Simulation summary

PBEsol gives a Re$_{Ga}$ center (6-fold site) in Ga$_2$GeO$_5$ [Pnnm, No. 58] (site fraction 1/8) (remark: doubtful: the moment doesn't fit the electron count, so bands are partly filled on this k-mesh) a computed largest E$_g$ near the Fermi energy of 2.116 eV and a computed energy of the lowest unoccupied state relative to the highest occupied state of 0.000 eV. HSE06 predicts that LiSrBi [P4/nmm] has a computed largest E$_g$ near the Fermi energy of 1.200 eV and a computed energy of the lowest unoccupied state relative to the highest occupied state of 1.200 eV. HSE06 gives a neutral Y$_{Ru}$ center in KYRuH$_6$ [F-43m, No. 216] (periodic cell with 72 atoms) a computed largest E$_g$ near the Fermi energy of 1.682 eV, a computed energy of the lowest unoccupied state relative to the highest occupied state of 1.682 eV and a net spin magnetic moment per cell of 1 μ_B. DD-RSH-CAM gives a neutral V$_{Sc}$ center (site 1 of 3) in Y$_3$Sc$_5$N$_8$ [C2/m, No. 12] (periodic cell with 32 atoms) (remark: doubtful: the moment doesn't fit the electron count, so bands are partly filled on this k-mesh) a computed largest E$_g$ near the Fermi energy of 0.472 eV, a computed energy of the lowest unoccupied state relative to the highest occupied state of 0.000 eV, a net spin magnetic moment per cell of 2 μ_B and a highest spin moment of any atom of 0.451 μ_B. HSE06 predicts that a sheet of ZrS2 has a computed largest E$_g$ near the Fermi energy of 2.046 eV and a computed energy of the lowest unoccupied state relative to the highest occupied state of 2.046 eV. HISS gives a neutral P$_{i}$ center in AlPS$_4$ [C2/m, No. 12] (periodic cell with 48 atoms) a computed largest E$_g$ near the Fermi energy of 1.877 eV, a computed energy of the lowest unoccupied state relative to the highest occupied state of 1.877 eV and a net spin magnetic moment per cell of 1 μ_B. HLE16 gives a Sb$_{Al}$ center in 2H delafossite AgAlO$_2$ (site fraction 1/8) a computed largest E$_g$ near the Fermi energy of 1.011 eV and a computed energy of the lowest unoccupied state relative to the highest occupied state of 0.000 eV. Experimentally, undoped AgAlO2 (orthorhombic β, Pna21) has a band gap of 2.95 eV. HSE06 predicts that a Ga$_{B}$ center in chalcopyrite CuBS$_2$ (site fraction 1/10) has a computed largest E$_g$ near the Fermi energy of 2.847 eV and a computed energy of the lowest unoccupied state relative to the highest occupied state of 2.847 eV. As measured, CuBS2 (I-42d) has an optical gap of 3.61 eV (at an unstated temperature, by diffuse reflectance, on a powder). PBEsol gives Ta at the Ce position in a sheet of CeH₂P₂O₆ (1/4 substitution) a computed largest E$_g$ near the Fermi energy of 2.015 eV and a computed energy of the lowest unoccupied state relative to the highest occupied state of 0.000 eV. DD-r²SCANH gives a N$_{As}$ center in Ga$_4$PAs$_2$Sb [P-42m, No. 111] (site fraction 1/8) a computed largest E$_g$ near the Fermi energy of 0.491 eV and a computed energy of the lowest unoccupied state relative to the highest occupied state of 0.491 eV. PBEsol gives a neutral Rb$_{i}$ center in Rb$_2$MgMnF$_6$ [P4/mmm, No. 123] (periodic cell with 30 atoms) (remark: not the ground state) a computed largest E$_g$ near the Fermi energy of 1.544 eV and a computed energy of the lowest unoccupied state relative to the highest occupied state of 0.000 eV. HSE06 gives SnHfSi$_2$O$_7$ [C2, No. 5] a computed largest E$_g$ near the Fermi energy of 4.135 eV and a computed energy of the lowest unoccupied state relative to the highest occupied state of 4.135 eV. HSE06 gives a Ga$_{Zn}$ center (site 2 of 2) in Zn$_3$Ta$_2$O$_8$ [C2/c, No. 15] (site fraction 1/6) a computed largest E$_g$ near the Fermi energy of 4.768 eV and a computed energy of the lowest unoccupied state relative to the highest occupied state of 0.000 eV. In experiments on undoped Zn3Ta2O8 (C2/c), the band gap is 4.5 eV (powder, UV-Vis diffuse reflectance). mBJ gives α-cristobalite SiO$_2$ [P4$_1$2$_1$2, No. 92] a computed largest E$_g$ near the Fermi energy of 8.976 eV and a computed energy of the lowest unoccupied state relative to the highest occupied state of 8.976 eV. As measured, SiO2 (α-quartz, P3121) has a band gap of 8.9 eV. r2SCAN gives a C$_{N}$ center (site 6 of 8) in Ga$_7$AlN$_8$ [P3m1, No. 156] (dopant: C, 4.17%) (remark: doubtful) a computed largest E$_g$ near the Fermi energy of 2.267 eV. PBEsol0 gives CaGeTe$_2$ [Pm, No. 6] a computed largest E$_g$ near the Fermi energy of 1.875 eV and a computed energy of the lowest unoccupied state relative to the highest occupied state of 1.875 eV. BLYP gives alpha-SnS [Pnma, No. 62] a computed largest E$_g$ near the Fermi energy of 1.124 eV and a computed energy of the lowest unoccupied state relative to the highest occupied state of 1.124 eV. When SnS (Pnma) is measured, the band gap is 1.09 eV (orthorhombic, 300 K). HISS gives Hg substituting for Al (site 2 of 3) in In4Al3P3As4 [Cm] (1 in 9) a computed largest E$_g$ near the Fermi energy of 1.763 eV and a computed energy of the lowest unoccupied state relative to the highest occupied state of 0.000 eV. r²SCAN+rVV10 gives a Sb$_{Te}$ center (site 4 of 4) in WMo$_3$S$_4$Te$_4$ [Cm, No. 8] (site fraction 1/16) a computed largest E$_g$ near the Fermi energy of 0.337 eV and a computed energy of the lowest unoccupied state relative to the highest occupied state of 0.000 eV. mBEEF predicts that Se substituting for O (site 2 of 3) in RbSO₂H [C2/m, monoclinic] (1/16 substitution) has a computed largest E$_g$ near the Fermi energy of 2.903 eV and a computed energy of the lowest unoccupied state relative to the highest occupied state of 2.903 eV. GW (G0W0 from PBEsol) predicts that a sheet of WMoS3Se has a computed largest E$_g$ near the Fermi energy of 2.628 eV and a computed energy of the lowest unoccupied state relative to the highest occupied state of 2.628 eV. HSE06 predicts that YInAlN$_3$ [P2$_1$, No. 4] has a computed largest E$_g$ near the Fermi energy of 3.192 eV and a computed energy of the lowest unoccupied state relative to the highest occupied state of 3.192 eV. HSE03 gives vanadium replacing Ta in β-Li$_3$TaO$_4$ [C2/c, No. 15] (site fraction 1/4) a computed largest E$_g$ near the Fermi energy of 4.076 eV and a computed energy of the lowest unoccupied state relative to the highest occupied state of 4.076 eV. Experimentally, undoped Li3TaO4 (C2/c) has a smallest direct gap of 4.85 eV (diffuse reflectance). HISS predicts that BaH$_5$O$_3$Br [P4/nmm, No. 129] has a computed largest E$_g$ near the Fermi energy of 6.822 eV and a computed energy of the lowest unoccupied state relative to the highest occupied state of 6.822 eV.